Simulation summary

[G0W0 from HSE06] IrSe2 (Pnma), on the r2SCAN structure: calculated minimum direct band gap = 1.00 eV
[HISS] cubic Cd4As2Br3 (Pa-3), on the r2SCAN+rVV10 structure: calculated minimum direct band gap = 2.20 eV
[r2SCANh] rhombohedral CdCl2 (R-3m), on the r2SCAN+rVV10 structure: calculated minimum direct band gap = 5.12 eV [measured: band gap 6.4 eV (single crystal, near-normal-incidence reflectance)]
[HSEsol] RbTiO(AsO4) (Pna21): calculated minimum direct band gap = 4.97 eV
[r2SCAN+D4] orthorhombic CoNb2O6 (Pbcn): calculated minimum direct band gap = 1.46 eV
[DD-RSH-CAM with spin-orbit coupling] 1T-PtS2, on the r2SCAN+rVV10 structure: calculated minimum direct band gap = 1.55 eV
[HSE06 hybrid DFT] orthorhombic RbCuZrS3 (Cmcm), on the r2SCAN structure: calculated minimum direct band gap = 1.50 eV [measured: band gap 1.44 eV (diffuse reflectance)]
[QSGW with the vertex] chalcopyrite LiInTe2 (I-42d), on the r2SCAN+rVV10 structure: calculated minimum direct band gap = 2.85 eV [measured: band gap 1.46 eV (chalcopyrite)]